Calculated properties

crystal; space group; system; functional; remark; result; lab value
Cu₂SnTe₃; Imm2; under biaxial strain of +0.8% in the (001) plane; HSE06; -; volume 29.2 Å^3/atom; -
Sc₃WO; Pm3̄m; -; PBEsol; -; lowest Γ-point phonon frequency excluding acoustic modes (imaginary reported as negative) 114.5 cm-1; -
Sc₂ZrPdCu₂Al₃; Amm2; -; PBEsol; -; volume 16.7 Å^3/atom; -
α-cristobalite GeO2; P41212; +2% biaxial strain in the (110) plane; r²SCAN; without LO-TO splitting; top zone-centre optical mode 952 cm-1; unstrained GeO2 (rutile-type, P42/mnm): highest zone-centre phonon = 873 cm⁻¹ (300 K, micro-Raman spectroscopy)
Sc₂GaP; Cmcm; -; MACE-MPA-0 (machine-learned potential); -; lowest Γ-point phonon frequency excluding acoustic modes (imaginary reported as negative) 80.33 cm-1; -
CuSnPTe; R3m; -; PET-MAD-S 1.6 (machine-learned potential); without LO-TO splitting; top zone-centre optical mode 336 cm-1; -
NaMgTlF₄; I4mm; -; HSE06; -; computed minimum vertical band gap 4.794 eV; -
BAl3N3P; Amm2; -; r²SCAN; -; volume 11.1 Å^3/atom; -
BaAuAgSnGe; C2; -; r²SCAN; -; "DOS within ~0.4 eV of E_F 0.377 states/eV per atom; highest zone-center phonon frequency of the computed cell 167.6 cm-1"; -
In₃Al₃NP₅; P3m1; at a pressure of 3 GPa; N12; -; volume 20.0 Å^3/atom; -
Zn5S4Se; R3m; -; LDA; -; volume 19.3 Å^3/atom; -
Rb₂ZrClI₄Br; I4mm; -; HSE06; -; "D_calc 3.901 g/cm^3; average nearest-neighbor distance ⟨d_NN⟩ 2.996 angstrom; a 8.356 angstrom; length of lattice vector c 10.79 angstrom; ⟨d_NN⟩ for Br 2.595 angstrom; ⟨d_NN⟩ for I 2.883 angstrom"; -
Mo₂AlRh; Pmm2; -; PBEsol; -; "DOS within ~0.2 eV of E_F 0.633 states/eV per atom; average electron speed at the Fermi level 3.567 10⁵ m/s; polarization-averaged intraband plasma energy 4.628 eV; direction-averaged ρλ 10.92 10⁻¹⁶ Ω m²"; -
Tl₂ZrCl₄IBr; Cm; under biaxial strain of +1.5% in the (001) plane; PBEsol; without LO-TO splitting; top zone-centre optical mode 303 cm-1; -
PdAuNi2Sn8; I4/mmm; -; HSE06; -; computed energy gap 0.00 eV; -
ST12 Si; -; -; r²SCAN; -; highest zone-center phonon frequency of the computed cell 506.7 cm-1; -
BaAl₂SiSe₆; P1; under biaxial strain of +2.4% in the (010) plane; r²SCAN; -; lowest Γ-point phonon frequency excluding acoustic modes (imaginary reported as negative) 40.29 cm-1; -
Pb₄CdSTe₄; R3̄m; at a pressure of 8 GPa; CAM-B3LYP; -; computed energy gap 2.62 eV; -
AlInWO₆; P312; under biaxial strain of +2% in the (101̄0) plane; PBE0; -; computed energy gap 4.38 eV; -
TiPt₂S₂Se₄; P3m1; -; BEEF-vdW; doubtful: it relaxed to a cell whose proportions differ from the given one's by over 8%; volume 23.9 Å^3/atom; -
PbSnTe2; R-3m; -; HSE06; -; volume 33.4 Å^3/atom; -
CaScCu₂Al₂; P3̄m1; -; r²SCAN; -; electrical resistivity at 300 K 18.8 micro-ohm cm; -
Mn₂GaBi₃; P4̄m2; -; HSE06; -; total magnetic moment per atom 1.34 μ_B/atom; -
Mg3Hg2Te5; R3m; at 2 GPa; r²SCAN; -; volume 32.9 Å^3/atom; -